Simulation summary

| crystal | symmetry | system | functional | remark | highest zone-center phonon frequency [cm-1] | expt. |
|---|---|---|---|---|---|---|
| hexagonal CdTe | - | uniaxial [0001] strain of +1% | sX-LDA | without LO-TO splitting | 146 | unstrained CdTe (F-43m): highest zone-centre phonon 141 cm⁻¹ (Raman scattering) |
| LiIBr2 | P63/mmc | - | SevenNet-l3i5 (machine-learned potential) | without LO-TO splitting | 216 | - |
| SrO | P63/mmc | - | PBEsol | without LO-TO splitting | 321 | SrO (Fm-3m): highest zone-centre phonon 224 cm⁻¹ |
| Ga4TeSeS2 | Cm | +2% biaxial strain in the (100) plane | r2SCAN+D3(BJ) | without LO-TO splitting | 332 | - |
| SrCa5Te6 | C2/m | - | HSE06 | without LO-TO splitting | 214 | - |
| Ta2Si3C4Ge | I-4m2 | -4.5% (110) biaxial strain | PBEsol | without LO-TO splitting | 793 | - |
| In2GaAsBi2 | Imm2 | - | PBEsol | without LO-TO splitting | 207 | - |
| In2Te3 | I41md | - | LDA | without LO-TO splitting | 207 | - |